Simulation summary

formula & space group & case & experiment & functional & remark & result \\
\hline
zinc-blende ZnSe & F-43m, #216 & ε_biax = +2% in the (111) plane & unstrained ZnSe (F-43m): thermal conductivity 19 W/(m K) (300 K), thermal conductivity 0.19 W/(cm K) (300 K, lattice part) & PET-OMat-S (machine-learned potential) & - & lattice thermal conductivity at room temperature, averaged over x, y and z 12.18 W/m·K; in-plane (⊥ c) lattice thermal conductivity at room temperature 11.80 W/m·K; lattice thermal conductivity κL along c at room temperature 12.94 W/m·K; average κL at room temperature (isotopically pure) 12.85 W/m·K \\
GaCl3 & R-3c & - & - & PET-OMAD-S (machine-learned potential) & - & lattice thermal conductivity at room temperature, averaged over x, y and z 1.925 W/m·K; in-plane (⊥ c) lattice thermal conductivity at room temperature 1.622 W/m·K; lattice thermal conductivity κL along c at room temperature 2.530 W/m·K; average κL at room temperature (isotopically pure) 1.931 W/m·K \\
LiScS2 & R-3m, #166 & P = 2 GPa & - & PET-OMat-S (machine-learned potential) & - & lattice thermal conductivity at room temperature, averaged over x, y and z 5.372 W/m·K; in-plane (⊥ c) lattice thermal conductivity at room temperature 6.764 W/m·K; lattice thermal conductivity κL along c at room temperature 2.589 W/m·K; average κL at room temperature (isotopically pure) 5.397 W/m·K \\
zinc-blende boron antimonide & - & - & - & GGA-PBEsol & - & lattice thermal conductivity at room temperature, averaged over x, y and z 356.3 W/m·K; average κL at room temperature (isotopically pure) 604.5 W/m·K \\
AlBPSb & P3m1 & at 3 GPa & - & PET-MAD-S 1.6 (machine-learned potential) & - & lattice thermal conductivity at room temperature, averaged over x, y and z 83.25 W/m·K; in-plane (⊥ c) lattice thermal conductivity at room temperature 96.72 W/m·K; lattice thermal conductivity κL along c at room temperature 56.32 W/m·K; average κL at room temperature (isotopically pure) 86.51 W/m·K \\
NiAs-type magnesium selenide & P63/mmc, #194 & - & - & PET-OMAD-S (machine-learned potential) & - & lattice thermal conductivity at room temperature, averaged over x, y and z 4.637 W/m·K; in-plane (⊥ c) lattice thermal conductivity at room temperature 4.093 W/m·K; lattice thermal conductivity κL along c at room temperature 5.725 W/m·K; average κL at room temperature (isotopically pure) 4.761 W/m·K \\
Nowotny–Juza lithium zinc phosphide & - & [111] axis strained uniaxially by -2.25% & - & PET-OMAD-S (machine-learned potential) & - & lattice thermal conductivity at room temperature, averaged over x, y and z 9.454 W/m·K; in-plane (⊥ c) lattice thermal conductivity at room temperature 9.285 W/m·K; lattice thermal conductivity κL along c at room temperature 9.793 W/m·K; average κL at room temperature (isotopically pure) 9.658 W/m·K \\
rock-salt NaCl & Fm-3m, #225 & P = 4 GPa & NaCl (rock salt, Fm-3m) at ambient pressure: thermal conductivity 6.5 W/(m K) & PET-OMat-S (machine-learned potential) & doubtful & lattice thermal conductivity at room temperature, averaged over x, y and z 9.440 W/m·K; average κL at room temperature (isotopically pure) 9.638 W/m·K \\
BN & F-43m & at 16 GPa & BN (cubic, F-43m) at ambient pressure: thermal conductivity 740 W/(m K) (296 K) & GGA-PBEsol & - & lattice thermal conductivity at room temperature, averaged over x, y and z 1095 W/m·K; average κL at room temperature (isotopically pure) 2224 W/m·K \\
inverse perovskite Sr3NSb & - & P = 1 GPa & - & PET-OMat-S (machine-learned potential) & - & lattice thermal conductivity at room temperature, averaged over x, y and z 2.675 W/m·K; average κL at room temperature (isotopically pure) 2.682 W/m·K \\
NaCl-type strontium monoselenide & - & ε_biax = -1.5% in the (001) plane & - & PET-OMat-S (machine-learned potential) & - & lattice thermal conductivity at room temperature, averaged over x, y and z 14.02 W/m·K; in-plane (⊥ c) lattice thermal conductivity at room temperature 15.34 W/m·K; lattice thermal conductivity κL along c at room temperature 11.39 W/m·K; average κL at room temperature (isotopically pure) 14.88 W/m·K \\
2H-CuInO2 & P63/mmc & at 4 GPa & - & PET-MAD-S 1.6+D3(BJ) (machine-learned potential) & - & lattice thermal conductivity at room temperature, averaged over x, y and z 14.79 W/m·K; in-plane (⊥ c) lattice thermal conductivity at room temperature 13.93 W/m·K; lattice thermal conductivity κL along c at room temperature 16.52 W/m·K; average κL at room temperature (isotopically pure) 14.94 W/m·K \\